Simulation summary

## orthorhombic Mo<sub>3</sub>Cu (space group No. 65)
r²SCAN+rVV10 results
computed energy gap: 0.00 eV

## orthorhombic ScPdAs (space group No. 62)
PBEsol results
G<sub>Hill</sub>: 65.19 GPa
modulus of elasticity (Hill average): 168.8 GPa
frequency of the highest optical mode at Γ in the computed cell: 268.4 cm⁻¹
Poisson's ratio (Hill): 0.295
polycrystalline longitudinal elastic wave velocity v<sub>l</sub>: 5.447 km s⁻¹
transverse elastic wave velocity in the polycrystal: 2.939 km s⁻¹

## trigonal Sc<sub>3</sub>Ni<sub>2</sub>Pt (space group No. 164)
LDA results
formation energy per atom: -0.77 eV atom⁻¹

## tetragonal YScV<sub>2</sub>O<sub>8</sub> (space group No. 82), ε<sub>biax</sub> = +1.5% in the (001) plane
PET-MAD-S 1.6 (machine-learned potential) results
V/N: 11.3 Å^3/atom

## NaGeO6I (space group P312), -3% biaxial strain in the (0001) plane
LDA results
V/N: 12.0 Å^3/atom

## SrMgAsBr (space group P4/nmm)
GLLB-SC results
computed minimum direct band gap: 3.306 eV

## HgZnSe2 (space group I-42d)
MS2 results
remark: doubtful: it includes the strain energy of another functional's geometry
formation energy per atom: -0.41 eV atom⁻¹

## α-V2O5 (space group Pmmn)
HSE06+D3(BJ) results
computed energy gap: 3.55 eV
expt.: optical gap 2.35 eV (layered bulk V2O5, optical measurement from earlier literature)

## tetragonal BeZnS<sub>2</sub> (space group No. 115), at 3 GPa
PET-OMat-S (machine-learned potential) results
mean κ<sub>lat</sub> (T = 300 K): 28.85 W/m-K
lattice thermal conductivity perpendicular to the c axis at 300 K: 32.88 W/m-K
κ<sub>L</sub>,c(300 K): 20.79 W/m-K
isotopically pure lattice thermal conductivity κ<sub>pure</sub> at 300 K, averaged over x, y and z: 31.97 W/m-K

## In6AlP4As3 (space group R3m)
PET-OMat-S (machine-learned potential) results
incompressibility: 56 GPa

## trigonal Ba<sub>2</sub>Ca<sub>2</sub>O<sub>2</sub>SeTe (space group No. 156)
PBEsol results
lowest optical-branch frequency at the BZ center (negative for an imaginary mode): 48.29 cm⁻¹
direction-averaged optical dielectric constant: 4.559
direction-averaged n(0): 2.135
birefringence (n<sub>e</sub> − n<sub>o</sub>): -0.030

## tetragonal ordered PdIn<sub>0.5</sub>Ga<sub>0.5</sub> (space group No. 123)
PBEsol results
elastic stiffness c44: 48.57 GPa
orientationally averaged unscreened plasma frequency: 7.125 eV
Drude ħω_p (ab-plane component): 7.354 eV
ρ<sub>0λ</sub> averaged over transport directions: 8.817 10⁻¹⁶ Ω m²
basal-plane ρλ: 8.122 10⁻¹⁶ Ω m²
(ρλ)_c: 10.64 10⁻¹⁶ Ω m²

## rock salt PbSe (space group No. 225), ε<sub>biax</sub> = +0.5% in the (110) plane
vdW-DF-cx results
V/N: 29.6 Å^3/atom
expt.: unstrained PbSe (Fm-3m): volume 28.67 Å³/atom (298 K, diffraction)

## cubic CoNi<sub>7</sub> (space group No. 225), lattice fixed to that of CoIr<sub>7</sub>
r²SCAN results
lowest optical-branch frequency at the BZ center (negative for an imaginary mode): 80.31 cm⁻¹

## GeS2 (space group Fdd2), +1.6% uniaxial strain along [010], other dimensions held
HSE12s results
computed minimum direct band gap: 3.749 eV
strain energy: 1.293 meV/atom
axial stress under uniaxial loading (tensile positive): 0.904 GPa

## CsKPdI3Cl (space group Pm)
PBEsol results
G<sub>Hill</sub>: 5.11 GPa
modulus of elasticity (Hill average): 13.05 GPa
frequency of the highest optical mode at Γ in the computed cell: 278.0 cm⁻¹
CsKPdCl<sub>4</sub>–CsKPdI<sub>4</sub> mixing energy (Pmmm endmembers as reference): 2.913 meV/atom
Poisson's ratio (Hill): 0.276
polycrystalline longitudinal elastic wave velocity v<sub>l</sub>: 2.023 km s⁻¹

## tetragonal LiZn<sub>2</sub>GaPb (space group No. 119)
vdW-DF-C09 results
computed energy gap: 0.00 eV

## tetragonal TaIrRhZn (space group No. 119)
LDA results
V/N: 14.3 Å^3/atom

## AuPSeS (space group P1)
HSE06+D3(BJ) results
m<sub>e</sub>*: 0.28 mₑ

## orthorhombic K<sub>2</sub>PdCl<sub>3</sub>Br (space group No. 38)
HSE06 results
mass density: 2.791 g cm⁻³
mean nearest-neighbour distance: 2.608 Å
length of lattice vector a: 4.220 Å
cell length b: 10.48 Å
lattice parameter c: 9.979 Å
average distance d<sub>avg</sub> from K to the 8 nearest atoms: 3.325 Å

## hexagonal YHI<sub>2</sub> (space group No. 194)
optB88-vdW results
V/N: 26.7 Å^3/atom

## tetragonal Pd<sub>3</sub>PtGeSi<sub>3</sub> (space group No. 99)
r²SCAN results
density of states within about 0.2 eV of the Fermi energy: 0.325 states/eV per atom

## Ir2B (space group Pnnm)
PET-OMAD-S (machine-learned potential) results
formation energy per atom: -0.02 eV atom⁻¹

## NaCu2AsTe4 (space group I-42m)
HSE06 results
computed energy gap: 0.99 eV

## elpasolite Cs<sub>2</sub>NaLuF<sub>6</sub>
AM05 results
remark: doubtful: it includes the strain energy of another functional's geometry
formation energy per atom: -3.26 eV atom⁻¹

## tetragonal Al<sub>2</sub>CS (space group No. 115), at 3 GPa
r²SCAN results
V/N: 14.8 Å^3/atom

## rhombohedral BeMg<sub>3</sub>S<sub>2</sub>Se<sub>2</sub> (space group No. 160)
PBEsol results
formation energy per atom: -1.17 eV atom⁻¹

## tetragonal ordered GaP<sub>0.2</sub>As<sub>0.8</sub> (space group No. 119), ε<sub>biax</sub> = +0.8% in the (001) plane
GFN1-xTB (tight binding) results
strain energy: 0.766 meV/atom
direction-averaged in-plane stress σ<sub>ip</sub> (positive for tension): 0.663 GPa

## trigonal Ni<sub>3</sub>AuSn<sub>2</sub> (space group No. 164)
PET-OMat-S (machine-learned potential) results
V/N: 15.2 Å^3/atom

## rhombohedral Ga<sub>4</sub>Al<sub>3</sub>As<sub>3</sub>Sb<sub>4</sub> (space group No. 160)
PBEsol results
formation energy per atom: -0.19 eV atom⁻¹

## tetragonal SnTi<sub>2</sub>CGe<sub>2</sub> (space group No. 119)
LDA results
formation energy per atom: 0.11 eV atom⁻¹

## SrIn2O4 (space group Pnma)
r²SCAN results
V/N: 13.3 Å^3/atom
expt.: volume 13.10 Å³/atom (diffraction)